Calculated properties

Li2CdGeS4 (Pmn21), (110) surface plane, film thickness 10.2 Å; HSE06; computed Eg^dir 3.713 eV; vs measured: bulk Li2CdGeS4 (Pmn21): optical gap = 3.15 eV (powder, direct, diffuse reflectance)
AgAlSe2 (P3m1), (11-20) surface, 5.6 Å film; HSE06; computed Eg^dir 2.500 eV; vs measured: bulk AgAlSe2 (I-42d): band gap = 2.55 eV
CdO (P63/m); HSE06; computed Eg^dir 1.486 eV; vs measured: CdO (Fm-3m): smallest direct gap = 2.26 eV (polycrystal, optical, degenerate n-type, annealed at 900 C, Burstein shifted, photocurrent spectroscopy)
Pb3Se2Te (P-3m1), (11-20) surface plane, film thickness 8.8 Å; HSE06; computed Eg^dir 1.705 eV
K2TlBr3 (Immm); LDA; computed Eg^dir 3.515 eV
Bi3SbSe6 (P21/m), (010) surface, 8.2 Å film; HSE12s; computed Eg^dir 1.917 eV
GeSbTe3 (R-3), sheet, 1 layer; HSE06+D3; computed Eg^dir 1.694 eV
Rb2PdF6 (Fm-3m), (111) surface plane, film thickness 9.9 Å; HSE06; computed Eg^dir 4.817 eV
SrGaTaO5 (C2/c); N12-SX; computed Eg^dir 5.534 eV
CuBi3O6 (P2/m), (110) surface plane, film thickness 9.5 Å; HSE06; computed Eg^dir 1.377 eV
C3NH5Br (P-1); HSE06+D3; computed Eg^dir 4.937 eV
chalcopyrite CdSiSb2, (110) surface plane, film thickness 4.5 Å; HISS; computed Eg^dir 1.217 eV
SbGaSe2Te (Pm), sheet, 2 layers; LDA (remark: doubtful: the smearing may have much effect on the result); computed Eg^dir 0.608 eV
CdSnGe2O6 (C2/c), (001) surface plane, film thickness 10.5 Å; r²SCAN; computed Eg^dir 1.975 eV
Pb5S4Se (I4/m), (110) surface plane, film thickness 13.3 Å; HSE12; computed Eg^dir 2.009 eV
ScAgSe2 (P-3m1), (10-10) surface plane, film thickness 10.0 Å; HSE06; computed Eg^dir 1.735 eV
Y2CS (P63/mmc); HSE06; computed Eg^dir 0.977 eV
KTlO (C2/m), (010) surface plane, film thickness 5.4 Å; PBEsol+D3(BJ); computed Eg^dir 0.908 eV
Sr2GeO4 (Fddd), (010) surface plane, film thickness 5.2 Å; PBEsol; computed Eg^dir 2.967 eV
anti-B-sesquioxide-type Mg3N2 (C2/m); HSE06; computed Eg^dir 2.668 eV; vs measured: Mg3N2 (anti-bixbyite, Ia-3): band gap = 2.8 eV
Sc2BiSbO8 (Cmmm), (010) surface, 10.4 Å film; HSE06; computed Eg^dir 2.066 eV
ZnAlPS (R3m), (11-20) surface plane, film thickness 17.2 Å; HSE06; computed Eg^dir 2.963 eV
Al2CO (I-42d), (110) surface plane, film thickness 6.2 Å; HSE06; computed Eg^dir 2.891 eV
Ga3AlAs2Sb2 (Cm), (010) surface, 8.4 Å film; HSE06; computed Eg^dir 1.618 eV
SrLaAgSe3 (P21/m), (001) surface, 9.7 Å film; HSE06; computed Eg^dir 2.104 eV
Sr2CaI6 (C2/m), isolated sheet, 2-layer; LDA; computed Eg^dir 3.813 eV
Ga2Al3P3Sb2 (Imm2), (010) surface plane, film thickness 10.1 Å; HSEsol; computed Eg^dir 1.369 eV
YAgS2 (C2); r²SCAN; computed Eg^dir 2.585 eV
Rb2TeCl2Br4 (I4/m), (101) surface plane, film thickness 18.3 Å; HSE06; computed Eg^dir 3.062 eV
Rb2CdSbH (P21/m), (010) surface plane, film thickness 7.1 Å; vdW-DF2; computed Eg^dir 0.729 eV
SnSiO4 (Cmmm), (010) surface plane, film thickness 12.9 Å; PBEsol+D3(BJ); computed Eg^dir 1.663 eV
PtS2 (Fd-3m), (001) surface plane, film thickness 10.0 Å; HISS+SOC; computed Eg^dir 1.424 eV